crystal	space group	case	theory	remark	electron work function [eV]	experiment
Hf5Sc(10-10)	No. 189	t_film = 9.5 Å	DFT (PBE)	-	2.74	-
Zr2SSe2Te	Pm	sheet, 1 layer	DFT-LDA	doubtful	5.35	-
AuPt(101)	No. 123	t_film = 6.4 Å	DFT (PBEsol)	-	5.26	-
Li4NiPdAs4	C2/m	(100) surface, 6.3 Å film	PW91	-	3.31	-
WMoSi4	Cmme	(110) surface, 3.9 Å film	DFT (PBEsol)	-	5.06	-
arsenopyrite-type CoSb2(001)	-	t_film = 8.8 Å	DFT (PBE)	-	4.58	-
trigonal Te(0001)	-	t_film = 4.0 Å	HSE06 hybrid DFT	-	4.13	Te (P3121): work function = 4.95 eV
PdPtSTe	No. 160	2D sheet, layer count 4	r²SCAN+D3(BJ)	doubtful	5.73	-
LiPd2Sn(110)	No. 225	t_film = 6.7 Å	RPBE	-	3.93	-
fcc Al(110)	-	t_film = 8.5 Å	DFT (PBEsol)	-	3.94	work function = 4.28 eV (fcc, (110) face)
Al5Mo(10-10)	No. 182	t_film = 12.7 Å	DFT-LDA	-	4.05	-
Ni3Al4	C2/m	(001) surface, 13.6 Å film	DFT-LDA	-	4.35	-
Nb2AsP	Imm2	(010) surface, 6.9 Å film	DFT (PBE)	-	4.60	-
Ge2TaTi(010)	No. 38	t_film = 4.5 Å	DFT (PBEsol)	-	3.62	-
FeSi-type RuSi	P213	(001) surface, 9.4 Å film	SCAN	-	4.65	-
rock-salt CTa(110)	-	t_film = 6.3 Å	DFT-LDA	-	4.23	CTa (Fm-3m): work function = 3.93 eV (298 K)
NbSiAs	P4/nmm	(100) surface, 5.2 Å film	DFT (PBEsol)	-	4.59	-
Al3Ni(11-20)	No. 166	t_film = 4.3 Å	DFT (PBE)	-	4.38	-
B20 NiSi	P213	(001) surface, 4.5 Å film	WC	-	4.68	NiSi (Pnma): work function = 4.7 eV
ordered Hf0.5Ti0.5Se2	No. 12	2D sheet, 1L	DFT-LDA	-	5.49	-
AgAlNi(110)	No. 107	t_film = 4.2 Å	DFT (PBE)	-	4.35	-
lautite (CuAsS)	Pnma	(010) surface, 7.5 Å film	optB86b-vdW	-	5.16	-
Ni2GeSi	P21	(100) surface, 4.7 Å film	PW91	-	4.47	-
BeC2S2Si2Zn	-	2D sheet	PBE+D3(BJ)	doubtful	4.04	-
GeSb2Se4	No. 160	2D sheet, layer count 2	DFT-LDA	doubtful	4.80	-
MnP	-	(001) slab, thickness t ≈ 9 Å	DFT (PBE)	-	4.94	-
In2Al5	C2/m	(100) surface, 13.4 Å film	DFT-LDA	-	4.28	-
As2SnZn(11-20)	No. 156	t_film = 6.3 Å	DFT-LDA	-	5.19	-
L10 FePt	P4/mmm	(110) surface, 9.5 Å film	DFT (PBE)	-	4.91	-
LaRu2P2	I4/mmm	(101) surface, 11.4 Å film	PW91	-	4.75	-
TiNbO4	Cmmm	(010) surface, 13.4 Å film	r2SCAN meta-GGA	-	4.27	-
FeMo2(11-20)	No. 164	t_film = 6.5 Å	DFT (PBEsol)	-	4.81	-